Simulation summary

SevenNet-0 (machine-learned potential) gives hcp Co (P63/mmc) (+3.6% biaxial strain in the (0001) plane) a volume of 11 Å3/atom. In the lab, unstrained Co (P63/mmc) shows a volume of 11.08 Å³/atom (diffraction).
PBEsol predicts that TiCo (Pm-3m) has a volume of 13 Å3/atom.
r2SCAN+D3(BJ) predicts that ordered Hf0.5Ti0.5SeTe (P3m1) has a volume of 26 Å3/atom.
SCAN gives PbGeO3 (Pm-3m) a volume of 11 Å3/atom. Experiment gives PbGeO3 (R-3) a volume of 17.08 Å³/atom (293 K, diffraction).
r2SCAN+SOC predicts that ZrO2 (P4_2/nmc) has a volume of 11 Å3/atom. Measurements on it find a volume of 11.13 Å³/atom (diffraction).
PBE predicts that B2 LuAu (Pm-3m) (-2% biaxial strain in the (111) plane) has a volume of 22 Å3/atom. Measurements on unstrained LuAu (Pm-3m) find a volume of 21.35 Å³/atom (diffraction).
PBE predicts that In2Ga3AuSb6 (P3m1) has a volume of 33 Å3/atom.
r2SCAN gives ordered In0.25Ga0.25Al0.5P (Pm) a volume of 22 Å3/atom.